With HSE, we obtain for NbLuS4 (space group C2/c, No. 15) a calculated lowest direct band-gap energy E_dir of 1.147 eV.
Calculations on Zn4SeS2Te (space group I-4, No. 82) (-1% biaxial strain in the (100) plane) with GGA-PBEsol yield a calculated lowest direct band-gap energy E_dir of 1.440 eV.
Calculations on La2O2Se (lanthanum oxyselenide) (space group P-3m1, No. 164) (at 2 GPa) with HSEsol yield a calculated lowest direct band-gap energy E_dir of 3.582 eV.
Calculations on Al2GaBAs4 (space group P3m1, No. 156) (on the lattice of GaAl2BP4) with r²SCAN yield a calculated lowest direct band-gap energy E_dir of 0.576 eV.
With HSE, we obtain for YLiS2 (space group I41/amd, No. 141) a calculated lowest direct band-gap energy E_dir of 2.960 eV.
With B3PW91, we obtain for stannite SnCdAg2Se4 a calculated lowest direct band-gap energy E_dir of 0.974 eV.
With HSE, we obtain for Zn2MgO3 (space group P-3m1, No. 164) a calculated lowest direct band-gap energy E_dir of 3.598 eV. Experiment gives Zn2MgO3 (alloy, P63mc) a band gap of 3.99 eV (film, optical transmission).
Calculations on Zn2HgCd3Se6 (space group P3m1, No. 156) (on the lattice of Cd3HgZn2S6) with HSE yield a calculated lowest direct band-gap energy E_dir of 1.519 eV.
Calculations on Fr4Br3I (space group Cmmm, No. 65) with GAM yield a calculated lowest direct band-gap energy E_dir of 3.142 eV.
With HSE06+D3, we obtain for SbF3 (antimony trifluoride) (space group Cmcm, No. 63) a calculated lowest direct band-gap energy E_dir of 5.167 eV.
Calculations on AgCu2SbTe4 (space group I-42m) (+1.5% biaxial strain in the (110) plane) with HSE (remark: doubtful) yield a calculated lowest direct band-gap energy E_dir of 0.240 eV.
With AM05, we obtain for Bi5SbWO12 (space group P1, No. 1) (+4.5% biaxial strain in the (010) plane, other dimensions held) a calculated lowest direct band-gap energy E_dir of 2.522 eV.
With AM05, we obtain for Ga2Zn2O5 (space group R3m, No. 160) (-3% biaxial strain in the (10-10) plane) a calculated lowest direct band-gap energy E_dir of 1.348 eV.
With HSE, we obtain for PbMg2GePAs3 (space group P1, No. 1) a calculated lowest direct band-gap energy E_dir of 1.130 eV.
Calculations on Cd3HgS2Se2 (space group R3m) with MN15 yield a calculated lowest direct band-gap energy E_dir of 2.285 eV.
With vdW-DF-cx, we obtain for Al2InN3 (space group I-4m2, No. 119) (+0.5% biaxial strain in the (001) plane) a calculated lowest direct band-gap energy E_dir of 1.883 eV.